DFT results

Formula & Symmetry & System & Functional & Remark & Ionization energy [eV] & observed \\
\hline
orthorhombic GeSe & - & 2D slab, 3 layers & DFT (r2SCAN) & - & 4.7 & GeSe (orthorhombic (GeS-type, Pnma)): ionisation energy = 5.47 eV (photoemission) \\
(11$\bar{2}$0) Al$_{2}$InAsSb$_{2}$ surface & P3m1, #156 & 4.4 Å film & DFT (PBE) & - & 5.2 & - \\
(010) VNbO$_{5}$ surface & Cm, #8 & 5.6 Å film & DFT (PBEsol) & - & 6.5 & - \\
W$_{3}$S$_{4}$Se$_{2}$ & Cm, #8 & 2D slab, 2 layers & LAK & doubtful & 4.7 & - \\
(110) HgCs$_{2}$O$_{2}$ surface & I4/mmm, #139 & 12.8 Å film & DFT-LDA & - & 3.8 & - \\
(110) Li$_{3}$Cl$_{2}$I surface & I4/mmm, #139 & 13.7 Å film & DFT (PBEsol) & - & 6.2 & - \\
(100) VTiO$_{4}$ surface & Pmn2$_{1}$, #31 & 3.7 Å film & PBE+U & doubtful: the result may owe much to the strain of another method's geometry & 5.1 & - \\
PbSnSSe & R3m & (11-20) surface, 4.2 Å film & DFT-LDA & - & 4.9 & - \\